Simulation summary

* Al3As2Sb [P3m1], neutral As vacancy (site 1 of 4), 36-atom cell: PBE calculated HOMO-LUMO gap 0.000 eV
* C54 TiSi2 [Fddd], (001) surface, 8.5 Å film: PBEsol surface energy γ 2.1 J/m^2
* SnSb2Se2Te2 [R3m]: SevenNet-l3i5+D3(BJ) (machine-learned potential) polycrystalline shear modulus in the Voigt-Reuss-Hill approximation 16.84 GPa, VRH Young's modulus 44.73 GPa, elastic stiffness coefficient c11 71.28 GPa, elastic stiffness coefficient c12 31.45 GPa, elastic stiffness coefficient c13 34.81 GPa, elastic stiffness coefficient c33 50.29 GPa
* HfPtSi2 [Pmc21], neutral Si vacancy (next to 4 Hf, 2 Pt and 4 Si), 32-atom cell, from the pure elements: PET-OMAD-S (machine-learned potential) defect formation energy 2.4 eV
* MgZn4O5(1 0 0) [I-4], 7.2 Å film: r2SCAN ionisation energy 6.2 eV
* CSiO4 [I41md], P_O defect (1-fold site), 1 in 16: revTPSS (remark: doubtful: it includes the strain energy of another functional's geometry) substitution energy E_sub 6.5 eV
* MgZn3O4 [P-43m]: rigid-ion Morse (force field) bulk elastic modulus 143 GPa
* Sc2TaNbO8 [P2]: SevenNet-0 (machine-learned potential) polycrystalline shear modulus in the Voigt-Reuss-Hill approximation 60.66 GPa, VRH Young's modulus 162.1 GPa, maximum zone-centre vibrational frequency of the computational cell 781.5 cm-1, energy of mixing ΔE_mix (reference states: ScNbO4 and ScTaO4, both in space group P2/c) -0.273 meV/atom, Poisson's ratio (Voigt–Reuss–Hill average) 0.336, speed of sound (longitudinal, polycrystalline) 6.595 km/s
* SnBi [Imm2], under +2.4% of biaxial strain in the (100) plane: PBEsol density of states N(E) averaged over approximately E_F ± 0.4 eV 0.530 states/eV per atom
* Ta [Im-3m]: r²SCAN+rVV10 calculated bandgap 0.0 eV; vs measured: band gap = 0 eV (a metal, no gap)
* FePd [R-3m]: PBE (remark: without LO-TO splitting) maximum zone-center phonon frequency (no LO-TO splitting) 231 cm-1
* PbSi4C5 [R3m], B_C defect (site 3 of 5), 1 in 15: HSE06 (remark: doubtful: the moment doesn't fit the electron count, so bands are partly filled on this k-mesh) calculated HOMO-LUMO gap 0.000 eV, total magnetic moment per cell 0.556 Bohr magnetons, maximum local spin moment 0.104 Bohr magnetons
* InGaS2 [R3m], two-dimensional (2D) nanosheet, 3 layers: HSE06@PBE calculated bandgap 1.9 eV
* NbWS4 [P-6m2]: GFN1-xTB (tight binding) density of states N(E) averaged over approximately E_F ± 0.4 eV 0.491 states/eV per atom
* wurtzite GaN [P63mc], (10-10) surface, 5.5 Å film: PBE0@PBE calculated E_g (direct) 3.922 eV; vs measured: bulk GaN (wurtzite, P63mc): band gap = 3.42 eV
* MoSi3C4 [Cm], neutral C_Si defect (site 5 of 6), 32-atom cell: PW91 density of states N(E) averaged over approximately E_F ± 0.4 eV 0.229 states/eV per atom
* InP, (110) slab, about 8 Å thick, with Sb for the outermost P: PBEsol avg. NN distance r_NN 2.571 angstrom, thickness between the outermost atoms 7.516 angstrom, separation between a replacement atom and the closest atom in the rest of the thin film 2.740 angstrom
* Mg4ZnO5 [C2/m]: rigid-ion Morse (force field) polycrystalline shear modulus in the Voigt-Reuss-Hill approximation 103.0 GPa, VRH Young's modulus 257.8 GPa
* CoPtSi4 [R-3m]: PBE density of states N(E) averaged over approximately E_F ± 0.2 eV 0.186 states/eV per atom
* HfN [P63/mmc], (10-10) surface, 10.8 Å film: CHGNet 0.3.0 (machine-learned potential) surface energy γ 1.0 J/m^2
* Heusler TiCo2Sn(1 1 0) [Fm-3m], 6.4 Å film: CHGNet 0.3.0 (machine-learned potential) surface energy γ 0.9 J/m^2
* Be2MgZn2O5 [Cm]: PBEsol formation energy per atom -2.2 eV per atom
* Bi4Sb3As [R3m]: PET-OMAD-S (machine-learned potential) formation energy per atom 0.0 eV per atom
* In3GaN3As [Cm]: PET-OMAD-S (machine-learned potential) polycrystalline shear modulus in the Voigt-Reuss-Hill approximation 38.28 GPa, VRH Young's modulus 101.6 GPa, maximum zone-centre vibrational frequency of the computational cell 529.6 cm-1, energy of mixing ΔE_mix (reference states: In4N3As and Ga4N3As, both in space group Cm) 26.32 meV/atom, Poisson's ratio (Voigt–Reuss–Hill average) 0.327, Vickers hardness (empirical model) 5.780 GPa